First-principles data

DFT-PBE predicts that Ga4As3P in P-43m, no. 215 (cell parameters taken from Al4As3P) has a calculated smallest direct gap of 0.523 eV. Experiment gives Ga4As3P (alloy, F-43m) a band gap of 1.72 eV (film, photoluminescence). HSE06@PBE predicts that Ge2SbInS5 in P3m1, no. 156 has a calculated smallest direct gap of 1.207 eV. DFT-PBEsol predicts that In2NbSbO8 in Cm, no. 8 has a calculated smallest direct gap of 2.080 eV. HSE06@PBE gives β-K2CO3 (under uniaxial strain of +1% in the [010] direction) a calculated smallest direct gap of 5.882 eV.